With MACE-MPA-0 (machine-learned potential), we obtain for Co$_2$Fe$_2$MnSc [Imm2] a mean atomic volume of 13.4 Å³ per atom.
With HSE, we obtain for ordered Ag$_2$TiSTe$_{1.5}$Se$_{0.5}$ [P1] a mean atomic volume of 27.4 Å³ per atom.
With MACE-MPA-0 (machine-learned potential), we obtain for Ag$_2$CoCu$_2$ [P3m1] (at p = 16 GPa) a mean atomic volume of 14.1 Å³ per atom.
Calculations on K$_2$PdS$_2$ [Cmc2$_1$] with SevenNet-0 (machine-learned potential) yield a mean atomic volume of 25.4 Å³ per atom.
Calculations on ScTe (scandium monotelluride) [P6$_3$/mmc] with WC yield a mean atomic volume of 24.5 Å³ per atom. Experiment gives it a volume of 24.71 Å³/atom (293 K, diffraction).
With GGA-PBEsol, we obtain for Al$_4$N$_2$PSb [Cm] a mean atomic volume of 15.4 Å³ per atom.
Calculations on ClLuMoO$_4$ [P-1] ((001) biaxial strain, ε = +1%) with PET-OMat-S (machine-learned potential) yield a mean atomic volume of 17.2 Å³ per atom.
With HSE06+D3, we obtain for S$_2$Sb$_2$Se [R-3m] ((0001) biaxial strain, ε = -1.5%) a mean atomic volume of 24.9 Å³ per atom.
Calculations on Ir2PtNi [I-4m2] with HSEsol yield a mean atomic volume of 13.1 Å³ per atom.
With GAM, we obtain for ordered Mg$_{0.6}$Zn$_{0.4}$O [R-3m] ((0001) biaxial strain, ε = -0.8%) a mean atomic volume of 9.9 Å³ per atom.
Calculations on CaO (calcium oxide) [Cmcm] with PBEsol+D3(BJ) yield a mean atomic volume of 14.3 Å³ per atom. When CaO (Fm-3m) is measured, the volume is 13.91 Å³/atom (diffraction).
With SevenNet-l3i5 (machine-learned potential), we obtain for C$_4$Si$_3$Ti [Pmm2] ((001) biaxial strain, ε = -0.5%) a mean atomic volume of 10.9 Å³ per atom.